DFT results

We ran HSE06 hybrid DFT on L21 MnCo2Al (remark: doubtful) and found that its V/N is 13.4 Å³ per atom.

We ran DFT-LDA on hexagonal Zr4C2SbS [P-6m2] and found that its V/N is 15.9 Å³ per atom.

We ran HSE06 hybrid DFT on rhombohedral Sc4Au3In [R-3m] and found that its V/N is 20.2 Å³ per atom.

We ran MACE-MPA-0 (machine-learned potential) on InB3P4 [P-4m2] and found that its V/N is 14.4 Å³ per atom.

We ran SevenNet-l3i5 (machine-learned potential) on rhombohedral ordered Ga0.5Al0.5N [R-3m] (pressure: 4 GPa) and found that its V/N is 8.9 Å³ per atom.

We ran r2SCAN meta-GGA on monoclinic Ba2Sr2CaO5 [Cm] and found that its V/N is 18.2 Å³ per atom.

We ran MACE-MPA-0 (machine-learned potential) on monoclinic Pb2MgSnSe4 [P2/m] and found that its V/N is 27.3 Å³ per atom.

Experimentally, SrZrSi2O7 (P21/c) has a volume of 13.28 Å³/atom (295 K, diffraction). We ran MACE-MPA-0 (machine-learned potential) on monoclinic SrZrSi2O7 [C2] and found that its V/N is 13.4 Å³ per atom.

When monoclinic Ti2TaAl3 [P2/m] is calculated with EAM (force field) (remark: doubtful: it relaxed to a cell whose proportions differ from the given one's by over 8%), the V/N is 17.5 Å³ per atom.

When monoclinic ordered Si1.5Ge0.5C3 [Cm] (-1.5% isotropic strain within the (100) plane) is calculated with r2SCAN meta-GGA, the V/N is 9.9 Å³ per atom.

When tetragonal LaCoIrGe2 [I-4m2] is calculated with vdW-DF2, the V/N is 20.0 Å³ per atom.

We ran MACE-MPA-0 (machine-learned potential) on tetragonal SrMg2PtPb [I4mm] (remark: doubtful: it relaxed to a cell whose proportions differ from the given one's by over 8%) and found that its V/N is 26.0 Å³ per atom.

We ran r²SCAN+SOC on InAl3SbAs3 [P3m1] (-1.5% biaxial strain in the (10-10) plane) and found that its V/N is 25.3 Å³ per atom.

In experiments on unstrained MgO (Fm-3m), the volume is 9.35 Å³/atom (300 K, diffraction). When tetragonal MgO [P4_2/mnm] (uniaxially strained by -0.5% along [110]) is calculated with SCAN+rVV10, the V/N is 12.1 Å³ per atom.

We ran r2SCAN meta-GGA on monoclinic K4HClBr2 [P2/m] (+2.25% isotropic strain within the (001) plane) and found that its V/N is 32.7 Å³ per atom.

In the lab, CsCd4As3 (P4/mmm) shows a volume of 27.29 Å³/atom (200 K, diffraction). When tetragonal CsCd4As3 [P4/mmm] is calculated with PET-OMAD-S (machine-learned potential), the V/N is 26.8 Å³ per atom.

We ran DFT (PBEsol) on tetragonal AlB2P2As [I-4m2] and found that its V/N is 15.0 Å³ per atom.

We ran r2SCAN meta-GGA on MnHgCl2 [C2/m] and found that its V/N is 27.1 Å³ per atom.

We ran PBEsol+D3 on hexagonal MgSi5 [P-6m2] and found that its V/N is 14.8 Å³ per atom.

We ran HSE06 hybrid DFT on triclinic HfTa2Nb2 [P-1] and found that its V/N is 18.8 Å³ per atom.

We ran PET-OMat-S (machine-learned potential) on rhombohedral Hg2Be3S4Se [R3m] and found that its V/N is 19.3 Å³ per atom.

As measured, unstrained SrCO3 (Pnma) has a volume of 12.84 Å³/atom (diffraction). When rhombohedral SrCO3 [R3m] (uniaxially strained by +1.5% along [0001]) is calculated with DFT (PBEsol), the V/N is 12.8 Å³ per atom.

Experimentally, unstrained Be3N2 (Ia-3) has a volume of 6.75 Å³/atom (diffraction). When hexagonal Be3N2 [P6_3/mmc] (-1.2% isotropic strain within the (0001) plane) is calculated with TM, the V/N is 6.6 Å³ per atom.

When monoclinic Na2LaBiTeS3 [Pm] (uniaxially strained by +0.5% along [001]) is calculated with r²SCAN+rVV10+SOC, the V/N is 26.5 Å³ per atom.

When hexagonal Sc2HfZn6 [P6/mmm] is calculated with MACE-MPA-0 (machine-learned potential), the V/N is 17.2 Å³ per atom.

When AgSbF6 (Ia-3) at ambient pressure is measured, the volume is 14.70 Å³/atom (diffraction). When rhombohedral AgSbF6 [R-3] (pressure: 12 GPa) is calculated with r2SCAN meta-GGA, the V/N is 12.1 Å³ per atom.

As measured, Ga2Se3 (Cc) has a volume of 24.56 Å³/atom (diffraction). We ran PET-OMAD-S+D3(BJ) (machine-learned potential) on monoclinic Ga2Se3 [C2/m] and found that its V/N is 22.9 Å³ per atom.

Measurements on AgBiO3 (R-3) find a volume of 14.81 Å³/atom (diffraction). When monoclinic AgBiO3 [C2/m] is calculated with GAM, the V/N is 16.6 Å³ per atom.

We ran DFT (PBEsol) on tetragonal Na2MgH4 [I4/mmm] and found that its V/N is 12.2 Å³ per atom.

When scheelite LuNbO4 [I41/a] is calculated with BLYP, the V/N is 12.7 Å³ per atom.

When CaAg2In [I4/mmm] is calculated with GAM, the V/N is 23.3 Å³ per atom.

We ran HSE12 on cubic Ti3GaB [Pm-3m] and found that its V/N is 14.9 Å³ per atom.